compound	space group	system	method	remark	result	experiment
orthorhombic Na$_{2}$SiSe$_{3}$	Cmc2$_{1}$	-0.5% (001) biaxial strain	DFT (PBEsol)	-	average electron effective mass 0.29 m_e	-
C28H12F4N4O2S2	P-1	-	r²SCAN+D4	-	cell volume per atom 11 A^3/atom	volume 11.58 Å³/atom (298 K, diffraction)
hexagonal TmCuGe	P6$_{3}$mc	uniaxial strain ε = -2.4% along [11$\bar{2}$0]	SevenNet-0 (machine-learned potential)	-	E$_{strained}$ − E$_{unstrained}$ 3.007 meV/atom; uniaxial normal stress (compression negative) -2.187 GPa	-
tetragonal SrIn$_{2}$S$_{4}$	I422	-	DFT (PBEsol)	-	static dielectric constant κ 12	-
tetragonal LaVMnP$_{2}$	I$\bar{4}$m2	-	HSE06 hybrid DFT	doubtful: it includes the strain energy of another functional's geometry	heat of formation -1.0 eV atom⁻¹	-
cubic BeTiIrGa	F$\bar{4}$3m	-	r2SCAN meta-GGA	-	hole effective mass m$_{h}$* harmonically averaged over directions 0.509 m_e	-
cubic SnFe$_{3}$	Pm$\bar{3}$m	-	WC	-	total magnetic moment per atom 1.6 μB/atom	SnFe3 (P63/mmc): saturation moment per atom 1.7 μB (single crystal, 2 K, SQUID magnetometry)
CaRhAs	P213	at 2 GPa	DFT (PBEsol)	-	cell volume per atom 21 A^3/atom	-